Computed values

Q: What does HSE give for W substituting for Ti (WTi) in Ta$_{5}$Ti [#11] (substituted fraction x = 1/4)?
A: The electronic DOS in a window of about ±0.4 eV centered on the Fermi energy is 1.056 states/eV per atom.

Q: What does mBEEF give for Co substituting for vanadium (Co$_{V}$) in vanadium monoselenide [#63] (substituted fraction x = 1/16) (remark: doubtful: it includes the strain energy of another functional's geometry)?
A: The ΔE$_{sub}$ is 1.73 eV.

Task: estimate the GGA-PBEsol result for a neutral Zn-on-Cu antisite defect (ZnCu) in Ca$_{3}$Cu$_{2}$Sb$_{4}$Zn$_{2}$ [#164] (44 atoms per supercell).
Answer: electronic DOS in a window of about ±0.4 eV centered on the Fermi energy 0.213 states/eV per atom

Task: estimate the r²SCAN result for a (110) slab of ordered Ga$_{0.5}$Al$_{0.5}$Sb [#122] (t$_{film}$ = 4.3 Å).
Answer: valence band maximum below the vacuum level 5.21 eV

Q: What does TM give for a (110) slab of Al$_{3}$NbNi$_{2}$ [#123] (t$_{film}$ = 6.0 Å)?
A: The electronic DOS in a window of about ±0.2 eV centered on the Fermi energy is 0.652 states/eV per atom.

Q: What does HSE give for a neutral Ge vacancy (VGe) (site 3 of 3) in Ge$_{3}$SeSnTe$_{3}$ [#160] (32 atoms per supercell)?
A: The calculated widest gap in the density of states around E$_{F}$ is 0.615 eV and the calculated gap between the highest occupied and lowest unoccupied levels is 0.000 eV.

Q: What does DFT-LDA give for Al substituting for Sn (AlSn) in CuNiSn$_{2}$ [#164] (substituted fraction x = 1/18)?
A: The electronic DOS in a window of about ±0.4 eV centered on the Fermi energy is 0.415 states/eV per atom.

Q: What does optB88-vdW give for AgAl$_{2}$Co$_{2}$CuNi$_{2}$ [#65]?
A: The electronic DOS in a window of about ±0.4 eV centered on the Fermi energy is 0.872 states/eV per atom, the spin polarization near E$_{F}$ is -42.38 % and the highest spin moment of any atom is 0.782 μB.

Q: What does HSE give for a (11$\bar{2}$0) slab of AuNSr$_{2}$ [#166] (t$_{film}$ = 5.7 Å)?
A: The calculated E$_{gap}$ is 0.24 eV.

Task: estimate the GGA-PBEsol result for Al$_{16}$As$_{9}$Ga$_{9}$P$_{18}$Pb$_{2}$ [#44] (mid pair) (remark: doubtful).
Answer: total spin moment per cell 0.354 μB and highest spin moment of any atom 0.019 μB

Task: estimate the HSE result for a (10$\bar{1}$0) slab of MgSr$_{5}$ [#189] (t$_{film}$ = 12.1 Å) (remark: doubtful).
Answer: electronic DOS in a window of about ±0.2 eV centered on the Fermi energy 0.756 states/eV per atom

Task: estimate the GGA-PBEsol result for a (110) slab of Co$_{3}$CuNb$_{2}$ [#40] (t$_{film}$ = 8.5 Å).
Answer: electronic DOS in a window of about ±0.2 eV centered on the Fermi energy 1.285 states/eV per atom, spin polarization near E$_{F}$ -6.80 % and highest spin moment of any atom 0.950 μB

Task: estimate the PET-OMAD-S (machine-learned potential) result for Al$_{4}$AsGa$_{4}$PSb$_{6}$ [#8].
Answer: E$_{form}$ -0.13 eV/atom

Task: estimate the GGA-PBEsol result for Cr$_{5}$Ir [#123].
Answer: electronic DOS in a window of about ±0.4 eV centered on the Fermi energy 1.109 states/eV per atom and highest spin moment of any atom 0.000 μB

Q: What does r²SCAN give for the (11-20) surface of BaSrTe2 [R3m] (11.7 Å film)?
A: The surface energy per unit area is 0.54 J m⁻².

Q: What does r²SCAN+rVV10 give for zirconium orthosilicate [#141]?
A: The calculated widest gap in the density of states around E$_{F}$ is 5.266 eV and the calculated gap between the highest occupied and lowest unoccupied levels is 5.266 eV.
In experiments on it, the band gap is 7.1 eV (estimate from synchrotron-excited luminescence spectra).